Calculated properties

Task: estimate the DFT-r2SCAN result for the (013) face of orthorhombic YMnIr (Imma).
Answer: work function φ 3.61 eV

Task: estimate the DFT-r2SCAN result for tetragonal Li2PtGe2 (I41/amd).
Answer: ΔEf -0.53 eV per atom

Task: estimate the DFT-r2SCAN result for hexagonal PrPt4B (P6/mmm).
Answer: mean atomic volume 16.6 Å³/atom

Q: What does DFT-r2SCAN give for the (010) face of monoclinic Ag2CdSnTe3Se (Cm) (remark: on (010), C next to Ag and Cd, H to Te)?
A: The CH4 dissociated-state energy with the fragments next to each other (r2SCAN meta-GGA) is 1.36 eV.

Task: estimate the DFT-r2SCAN result for the (110) face of cubic VMnCoGa (F-43m).
Answer: work function φ 4.56 eV

Task: estimate the PBE0 result for orthorhombic TlBa7(O2)8 (Fmm2).
Answer: magnetic moment per atom 0.04 μB/atom

Q: What does DFT-r2SCAN give for trigonal Y2ScN3 (P-3m1)?
A: The ε_elec from r2SCAN is 9.93.

Task: estimate the DFT-HSE06 result for tetragonal barium copper sulfide fluoride (P4/nmm).
Answer: computed smallest direct band-gap energy Eg,dir 2.75 eV and computed Eg (with SOC) 2.75 eV
Experimentally, it has a band gap of 3.2 eV (P4/nmm, 298 K, bulk, undoped) and a band gap of 3.2 eV (optical measurement).

Q: What does DFT-r2SCAN give for SrLaN2 (C2/m)?
A: The bulk modulus is 50 GPa.

Q: What does DFT-r2SCAN give for monoclinic Ti3Te4 (C2/m)?
A: The largest atom-resolved magnetic moment is 0.89 μ_B, the net magnetization is 0.06 T and the unsigned degree of spin polarisation at EF is 25 %.

Task: estimate the r2SCAN+rVV10 result for hexagonal V5Ge3 (P63/mcm).
Answer: mean atomic volume 14.2 Å³/atom
In the lab, it shows a volume of 14.23 Å³/atom (diffraction).

Q: What does DFT-r2SCAN give for the (001) face of tetragonal YBi2O4Br (P4/mmm)?
A: The ΔE_ads of undissociated H2 at the r²SCAN level is -0.09 eV.